DFT results

In experiments on LaB6 (Pm-3m), the highest zone-centre phonon is 1234 cm⁻¹ (powder, Raman scattering). When cubic lanthanum hexaboride (Pm-3m) is calculated with r2SCAN (remark: without LO-TO splitting), the highest zone-center phonon is 1261 cm-1.
When monoclinic Pt8GeSi7 (Cm) ((010) biaxial strain, ε = -0.5%) is calculated with PBE, the lattice constant a is 12.01 Å, the lattice constant b is 7.333 Å, the lattice constant c is 5.647 Å, the density is 12.22 g/cm³, the mean distance to the nearest neighbour is 2.444 Å and the shortest distance from Ge to its first shell of neighbours is 2.523 Å.
We ran revPBE on rhombohedral Cd2OSe (R-3m) and found that its volume is 19 Å³/atom.
When an ultrathin sheet of Ge4Te3S (under an in-plane biaxial strain of +1.6%) is calculated with PBE, the calculated smallest direct gap is 1.095 eV.
When rhombohedral HfCs2Br3I3 (R3m) is calculated with r2SCAN, the density is 4.702 g/cm³, the mean distance to the nearest neighbour is 3.002 Å, the lattice constant a is 8.149 Å, the lattice constant c is 19.62 Å and the mean distance from the Hf site to its 6 nearest neighbours is 2.730 Å.
When MnTiO3 (II, R3c) at ambient pressure is measured, a = 5.205, c = 13.699 Å (298 K). When MnTiO3 (LiNbO3 structure (MnTiO3-II), R3c) at ambient pressure is measured, the density is 4.68 g/cm³. We ran r2SCAN on rhombohedral manganese metatitanate (R3c) (at 4 gigapascals) and found that its lattice constant a is 5.147 Å, its lattice constant c is 13.67 Å, its density is 4.792 g/cm³, its mean distance to the nearest neighbour is 1.910 Å, its shortest distance from Mn to its first shell of neighbours is 2.075 Å and its longest distance from Mn to its first shell of neighbours is 2.235 Å.
We ran HSE06@PBE on ZrWO5 (I4mm) and found that its calculated smallest direct gap is 3.203 eV.
When trigonal GaIn2P3 (P3m1) (+0.75% axial strain in the [0001] direction) is calculated with PBE, the calculated band gap is 0.6 eV.
In experiments on unstrained TiCrCuS4 (spinel, Fd-3m), the density is 3.93 g/cm³ (X-ray density). When orthorhombic TiCrCuS4 (Imma) ((100) biaxial strain, ε = +1%) is calculated with r2SCAN, the lattice constant a is 6.921 Å, the lattice constant b is 7.163 Å, the lattice constant c is 10.01 Å, the density is 3.904 g/cm³, the mean distance to the nearest neighbour is 2.314 Å and the shortest distance from Cu to its first shell of neighbours is 2.264 Å.
When tetragonal AlGaN2 (P4/mmm) is calculated with GW (G0W0 from PBE), the calculated smallest direct gap is 3.185 eV.
We ran PBE on Cr2SiP4 (Pnma) and found that its largest spin moment on one atom is 0.000 μB.
We ran optB88-vdW on orthorhombic Mo2SSe3 (Pmn21) ((001) biaxial strain, ε = -2.4%) (remark: doubtful) and found that its electron effective mass is 0.51 m_e.
When MnBiBO4 (Cmce) is calculated with PBE+U, the largest spin moment on one atom is 4.590 μB.
When W4Se7Te (P3m1) is calculated with GFN1-xTB (tight binding), the hole mass (harmonic mean over directions) is 0.839 m_e.
When a sheet of Sn2HfTe4Se2 is calculated with rSCAN, the density of states within about 0.2 eV of the Fermi level is 0.254 states/eV per atom.
When rhombohedral InZnGaO4 (R3m) is calculated with PBEsol, the volume is 12 Å³/atom.
When CsF (Fm-3m) is measured, the band gap is 9.8 eV (NaCl structure). We ran PBE0 on rock-salt caesium fluoride and found that its calculated band gap is 8.1 eV.
When NiAgIn (P63/mmc) is calculated with PBE, the volume is 17 Å³/atom.
We ran GW (G0W0 from PBEsol) on rhombohedral TeSO6 (R-3) (at 4.5 gigapascals) and found that its calculated band gap is 3.0 eV.
We ran PBEsol on monoclinic SnCdSi2O7 (C2) ((001) biaxial strain, ε = -1.5%) and found that its electron effective mass is 0.36 m_e.
We ran PBEsol on epsilon-titanium(II) hydride ((110) biaxial strain, ε = -1%) and found that its lowest optical phonon at the zone centre (negative if imaginary) is 1146 cm⁻¹.
When trigonal GeSi2C2Sn (P3m1) is calculated with PW91, the density of states within about 0.2 eV of the Fermi level is 0.127 states/eV per atom.
Experiment gives unstrained Fe2MnSi (Fm-3m) a volume of 10.92 Å³/atom (diffraction). We ran PET-OMat-S (machine-learned potential) on Heusler Fe2MnSi (-1% axial strain in the [111] direction) and found that its volume is 11 Å³/atom.
When monoclinic AlGa2In3N6 (Cm) is calculated with r²SCAN+D3(BJ), the formation energy is -0.5 eV/atom.
In experiments on InSb (F-43m), the volume is 34.12 Å³/atom (diffraction). We ran PBE on orthorhombic indium monoantimonide (Pmmn) and found that its volume is 28 Å³/atom.
We ran PBE+D3(BJ) on ReSTe (P-6m2) and found that its density of states within about 0.2 eV of the Fermi level is 0.822 states/eV per atom, its spin polarisation near the Fermi level is 5.48 % and its largest spin moment on one atom is 0.296 μB.
When Sn6SiO8 (P63mc) is measured, the volume is 18.77 Å³/atom (diffraction). We ran PBE on hexagonal Sn6SiO8 (P63mc) and found that its volume is 19 Å³/atom.
When monoclinic Re3WSTe7 (Pm) is calculated with r²SCAN+rVV10, the volume is 25 Å³/atom.
When Cs6CuAgO2 (P-6m2) (-1.5% biaxial strain in the (0001) plane, other dimensions held) is calculated with r2SCAN, the electron effective mass is 0.61 m_e.
We ran PET-MAD-S 1.6 (machine-learned potential) on tetragonal GeSi4C5 (I-4) and found that its bulk modulus is 200 GPa.
When monoclinic CdTlMg10 (C2) is calculated with r2SCAN, the density of states within about 0.4 eV of the Fermi level is 0.344 states/eV per atom.
When an ultrathin sheet of BiSbSe3 is calculated with PBE, the electron affinity is 5.0 eV.